Computed values

CdSiP$_2$ [No. 122] | HSEsol | volume 20.8 Å³ per atom
In$_2$ZnO$_4$ [No. 63] | hybrid DFT (HSE06) | volume 11.7 Å³ per atom
Al3InP3As [Pmm2] | DFT-PBEsol | volume 22.2 Å³ per atom
ThHfF$_8$ [No. 119] | PET-MAD-S 1.6 (machine-learned potential) | volume 13.6 Å³ per atom
10H-ZnS [No. 186], ε$_{biax}$ = -2.4% in the (0001) plane | Stillinger-Weber (force field) | volume 19.4 Å³ per atom; vs experiment: unstrained ZnS (10-layer polytype, P63mc): volume = 19.76 Å³/atom (diffraction)
AlHf$_4$B$_2$Te [No. 187] | DFT (r2SCAN) | volume 18.3 Å³ per atom
BaTeSe$_2$ [No. 99], ε$_{biax}$ = +2% in the (001) plane | BEEF-vdW | volume 33.9 Å³ per atom
LaNa$_2$CsI$_6$ [No. 146] | DFT (r2SCAN) | volume 45.7 Å³ per atom
OsCs$_2$O$_2$Br$_4$ [No. 12] | DFT (r2SCAN) | volume 33.1 Å³ per atom
AlBN$_2$ [No. 8], ε$_{biax}$ = +0.75% in the (001) plane | rev-vdW-DF2 | volume 9.2 Å³ per atom
MgSe [No. 160] | DFT (r2SCAN) | volume 26.3 Å³ per atom
InZnAgTe$_3$ [No. 1] | PET-OMAD-S (machine-learned potential) | volume 31.4 Å³ per atom
In$_2$S$_3$ [No. 109] | DFT (r2SCAN) | volume 30.8 Å³ per atom; vs experiment: In2S3 (R-3c): volume = 21.83 Å³/atom (diffraction)
In$_5$P$_2$As$_2$Sb [No. 119] | SOGGA | volume 27.9 Å³ per atom
ZrAlC2 [P4/mmm] | DFT (LDA) | volume 11.2 Å³ per atom
CuLaZn$_2$ [No. 216] | DFT (LDA) | volume 18.0 Å³ per atom
InTlF$_2$ [No. 74] | rVV10 | volume 20.9 Å³ per atom
AlCa$_2$SbO$_6$ [No. 12] | Hartree-Fock+SOC | volume 11.0 Å³ per atom
GaSrSb [No. 156] | AM05 | volume 28.7 Å³ per atom
YBS$_3$ [No. 12], ε$_{biax}$ = +2.25% in the (001) plane | PET-OMAD-S (machine-learned potential) | volume 17.9 Å³ per atom
GaIn$_4$P$_4$Sb [No. 44] | DFT-PBEsol | volume 25.9 Å³ per atom
Zn$_5$Se$_3$STe [No. 8], ε$_{biax}$ = +2% in the (001) plane | DFT (r2SCAN) | volume 23.5 Å³ per atom
Ir6SiGe [I-42m] | vdW-DF3-opt2 | volume 14.1 Å³ per atom
Hg$_3$Mg$_3$Se$_4$Te$_2$ [No. 156] | DFT (r2SCAN) | volume 30.0 Å³ per atom